Compound & Space group & System & Theory & Mean atomic volume [Å³/atom] & measured \\
\hline
epsilon-dititanium nitride & No. 136 & - & r²SCAN-L & 12.3 & volume 12.37 Å³/atom (diffraction) \\
HfWIn4 & No. 216 & - & PBEsol & 20.5 & - \\
ordered Mg0.5Hg0.5S & No. 156 & - & PBEsol & 24.0 & - \\
V2W & Fmmm & - & HSE06 & 13.9 & - \\
NiAg & No. 166 & - & AM05 & 13.6 & - \\
Lu3SnC & Pm-3m & - & PBEsol & 20.6 & - \\
RhTeS2 & C2/m & - & PET-OMAD-S (machine-learned potential) & 20.7 & - \\
TiAlO3 & No. 148 & under biaxial strain of +1% in the (0001) plane & r2SCAN & 9.6 & - \\
PdNiCuIn & No. 119 & - & PBEsol & 13.9 & - \\
LuMo2Si2 & I4/mmm & - & HSEsol & 16.7 & - \\
PrCu2B2 & No. 69 & - & PET-OMat-S (machine-learned potential) & 13.0 & - \\
Cs2ZnCl4F & No. 123 & - & SevenNet-l3i5 (machine-learned potential) & 32.4 & - \\
VNi & No. 11 & - & LDA & 11.1 & - \\
BaPdZn2Si & No. 107 & - & SevenNet-l3i5 (machine-learned potential) & 21.4 & - \\
CuInTe2 (copper indium telluride) & No. 8 & - & BEEF-vdW & 32.1 & CuInTe2 (I-42d): volume 29.33 Å³/atom (diffraction) \\
Cs6Au2I3Br & C2 & - & r2SCAN & 53.8 & - \\
Ta2RuRh & No. 225 & - & LDA & 15.3 & - \\
YScInAl & No. 99 & - & MS-B86bl & 23.1 & - \\
Rb2K3AgO2Te & No. 25 & - & r2SCAN & 31.6 & - \\
ordered In0.25Al0.75P0.25As0.75 & No. 25 & - & GFN1-xTB (tight binding) & 22.8 & - \\
Sr2Au & No. 140 & - & SCAN & 35.3 & - \\
MgInBr2Cl & P4/mmm & - & r2SCAN & 27.8 & - \\
Cu2ZnGeSeSTe2 & No. 8 & - & r²SCAN+D3(BJ)-ATM & 23.2 & - \\
Zn6GeO8 & No. 225 & - & LDA & 10.0 & - \\
ZnCuSb2 & No. 38 & - & r²SCAN+SOC & 22.2 & - \\
Ba3SrNb2O9 & No. 164 & under biaxial strain of -1.5% in the (10-10) plane & r2SCAN & 15.4 & unstrained Ba3SrNb2O9 (P63/mmc): volume 16.33 Å³/atom (diffraction) \\
KInO2 & No. 33 & - & PBEsol & 17.6 & - \\
Hf2ZrCN2 & No. 139 & - & SCAN & 11.9 & - \\
ordered WGe0.2Si0.8 & No. 123 & - & PBEsol & 14.1 & - \\
PdAl2 & No. 225 & - & TM & 17.0 & - \\
InNi2Si2 & No. 139 & - & TM & 14.3 & - \\
ordered In0.4Ga0.4Al0.2As & No. 119 & under biaxial strain of +1.6% in the (001) plane & r2SCAN & 25.3 & - \\